DFT results

YZnAsO (P4/nmm), (100) surface, 7.9 Å film
functional: HSE06@PBE
electron affinity: 2.5 eV

Mg<sub>2</sub>Ge<sub>2</sub>C<sub>2</sub>SeS (Fmm2)
functional: PBE+D3
mixing enthalpy with respect to Pmm2 MgGeCS and Pmm2 MgGeCSe: 2.146 meV atom⁻¹

orthorhombic Ag2SO4 (Fddd), (010) surface, 5.7 Å film
functional: GGA-PBEsol
theoretical bandgap energy: 1.4 eV
measured: Ag2SO4 (Fddd): optical gap = 3.86 eV (at room temperature, by diffuse reflectance, on a polycrystalline sample)

yttrium scandium nitride YScN<sub>2</sub> (P4/nmm), (100) face, 10.1 Å film
functional: PET-MAD-S 1.6+D3(BJ) (machine-learned potential)
E<sub>surf</sub>: 2.7 J/m^2

zinc blende CdSe (F-43m), neutral oxygen at an interstitial site, 32-atom cell, Cd-rich
functional: RPBE
remark: doubtful: it includes the strain energy of another functional's geometry
defect formation enthalpy ΔH<sub>f</sub>: 0.5 eV

MgCuSn intermetallic (F-43m), aluminum-for-magnesium substitution, 1 in 8
functional: r²SCAN
ΔE<sub>sub</sub>: 0.3 eV

BaPtSi3 (I4mm)
functional: r²SCAN
a-axis length: 4.428 Å
c-axis lattice parameter: 10.05 Å
measured: a = 4.401, c = 10.013 Å (BaNiSn3 type)

magnesium sulfide MgS<sub>2</sub> (R-3m), (11-20) face, 10.0 Å film
functional: GGA-PBE
ionisation energy: 5.0 eV

lithium cobalt arsenide LiCoAs (P4/nmm), neutral lithium vacancy, 24-atom cell, from the pure elements
functional: LDA
remark: doubtful: it includes the strain energy of another functional's geometry
defect formation enthalpy ΔH<sub>f</sub>: 1.5 eV

2H-AgCoO<sub>2</sub>, neutral oxygen vacancy, 32-atom cell
functional: GGA-PBEsol
average outward displacement of the defect's nearest neighbors: -0.203 Å
max. displacement of host atoms: 0.629 Å

vanadium iron antimonide VFeSb (F-43m), (110) face, 4.1 Å film
functional: GGA-PBE
remark: doubtful
work function Φ: 4.2 eV

sodium carbide NaC (Immm)
functional: r2SCAN+D3(BJ)
one-third of the trace of the high-frequency dielectric tensor: 2.523
polarization-averaged long-wavelength refractive index: 1.588

zirconium titanium tin sulfide Zr<sub>2</sub>TiSnS<sub>8</sub> (C2/m), neutral sulfur vacancy (next to 1 Sn and 2 Zr), 24-atom cell, from the pure elements
functional: PET-OMat-S (machine-learned potential)
defect formation enthalpy ΔH<sub>f</sub>: 1.2 eV

tungsten molybdenum nitride W<sub>3</sub>Mo<sub>2</sub>N<sub>5</sub> (Cm), tantalum-for-tungsten substitution (site 3 of 3), 16.7% Ta
functional: r²SCAN
remark: doubtful: the cells may differ in a second way, such as a distortion that only some of them made, so their differences needn't come from the stated change
density of electronic states g(E) within roughly 0.4 eV on either side of the Fermi level: 0.462 states/eV per atom

eta2-AlCu (100), 13.9 Å film
functional: r²SCAN
density of electronic states g(E) within roughly 0.2 eV on either side of the Fermi level: 0.236 states/eV per atom

3R-NbS2 (R3m), sheet, 3 layers
functional: PBE+D3(BJ)
density of electronic states g(E) within roughly 0.2 eV on either side of the Fermi level: 0.848 states/eV per atom

magnesium vanadium oxide MgV<sub>2</sub>O<sub>6</sub> (C2/m), nitrogen-for-oxygen substitution (3-fold site), 8.33% N
functional: GGA-PBEsol
cell spin magnetic moment: 1 μ_B
largest atomic spin magnetic moment: 0.524 μ_B

Hg2ZnTe3, (010) film, about 13 Å thick ({110} on the underlying cubic axes), with S for the outermost Te
functional: RPBE+D3
ionisation energy: 4.9 eV

copper tin oxide CuSnO<sub>2</sub> (P4mm)
functional: LDA
remark: doubtful: it includes the strain energy of another functional's geometry
formation enthalpy: -1.0 eV/atom

magnesium cadmium zinc oxide MgCdZnO<sub>3</sub> (P3m1), neutral magnesium vacancy, 24-atom cell
functional: GGA-PBE
average outward displacement of the defect's nearest neighbors: 0.257 Å
max. displacement of host atoms: 0.315 Å

Ti<sub>2</sub>GaAl intermetallic (Pmmm), (110) face, 9.3 Å film
functional: r²SCAN
density of electronic states g(E) within roughly 0.2 eV on either side of the Fermi level: 0.960 states/eV per atom

BiSb<sub>3</sub>S<sub>3</sub>Te<sub>3</sub>, neutral sulfur vacancy (next to 2 Bi and 1 Sb) in a sheet, 20-atom cell, from the pure elements
functional: LAK
remark: doubtful: it includes the strain energy of another functional's geometry
defect formation enthalpy ΔH<sub>f</sub>: 1.7 eV

HfSi<sub>3</sub>O<sub>8</sub> (C2/m)
functional: GGA-PBEsol
a-axis length: 8.569 Å
b-axis lattice constant: 5.738 Å
c-axis lattice parameter: 4.357 Å
β angle of the conventional unit cell: 92.39 deg

potassium carbide KC (Immm)
functional: GGA-PBEsol
V/N: 25 Å^3/atom
measured: KC (C2/m): volume = 32.07 Å³/atom (diffraction)

gamma-SnF2 (P41212), (001) surface, 8.2 Å film
functional: GGA-PBEsol
E<sub>surf</sub>: 0.1 J/m^2

InTe, Br substituting for Te in a sheet, 1 in 18
functional: r²SCAN
a-axis length: 4.350 Å
thickness t measured between outermost atomic centres: 5.589 Å
mean dopant-site bond length (CN = 3): 2.872 Å
change in the in-plane area per atom: 0.557 %

InGaBi<sub>2</sub> intermetallic, (001) film, about 15 Å thick, with P for the outermost Bi
functional: GGA-PBE
mean NN distance: 2.894 Å
thickness t measured between outermost atomic centres: 12.33 Å
d<sub>NN</sub> between a substituted site and the rest of the film: 2.682 Å

In<sub>2</sub>AlP<sub>2</sub>Sb (P3m1)
functional: GGA-PBEsol
a-axis length: 4.212 Å
c-axis lattice parameter: 20.71 Å

Al<sub>4</sub>P<sub>2</sub>AsSb (11-20) (R3m), 8.1 Å film
functional: revTPSS
ionisation energy: 5.2 eV

Hf<sub>2</sub>TiZrSe<sub>7</sub>Te, sheet
functional: GGA-PBEsol
alloy formation energy referenced to the corresponding Hf<sub>3</sub>ZrSe<sub>7</sub>Te and Ti<sub>3</sub>ZrSe<sub>7</sub>Te sheets: 7.973 meV atom⁻¹

Mo3CrN4 (P-3m1), (10-10) surface, 9.7 Å film
functional: SevenNet-l3i5 (machine-learned potential)
E<sub>surf</sub>: 1.8 J/m^2

TiPBr, neutral Br vacancy in a sheet, 36-atom cell
functional: r²SCAN
remark: doubtful
cell spin magnetic moment: 1 μ_B